PET-MAD-S 1.6+D3(BJ) (machine-learned potential) predicts that cubic ordered AlSb0.25As0.75 [P-43m] has a formation energy per atom of -0.47 eV/atom. r2SCAN+D3(BJ) predicts that tetragonal ordered Zn0.25Mg0.75O [P4mm] has a theoretical smallest valence-to-conduction band gap at the same k-point of 1.895 eV. DFT-PBE gives tetragonal RuCo4Si10 [I4/mmm] a mean atomic volume of 13.3 A^3/atom. DFT-PBE gives α-Ti [P63/mmc] a frequency of the lowest Γ-point optical mode (negative values denote imaginary frequencies) of 127.1 cm⁻¹. GLLB-SC predicts that CaSnF4 [P4/nmm] (on the lattice of CaPbF4) has a theoretical smallest valence-to-conduction band gap at the same k-point of 5.807 eV. PET-OMat-S (machine-learned potential) predicts that TiFeO4 [C222] (+1.5% uniaxial strain along [110]) has an energy difference ΔE with respect to the unstrained lattice of 1.088 meV per atom and a longitudinal stress in uniaxial tension (+) or compression (−) of 1.981 GPa. DFT-PBE predicts that orthorhombic ordered Ta0.5Nb1.5AsN [Pmm2] has an average DOS within approximately ±0.2 eV of the Fermi level of 0.197 states/eV per atom. When ZrSSe (alloy, P-3m1) is measured, the band gap is 1.32 eV (optical absorption). DFT (LDA) gives trigonal ZrSSe [P3m1] a theoretical bandgap of 0.31 eV.